Calculated properties

We ran RPA@r²SCAN on IrGe (P63/mmc) and found that its formation energy is -0.2 eV/atom. Measurements on IrGe (Pnma) find a formation enthalpy of -66.2 kJ/mol (by direct synthesis calorimetry).
When potassium titanium oxide (KTiO3) (#12) is calculated with hybrid DFT (HSE06), the formation energy is -2.4 eV/atom.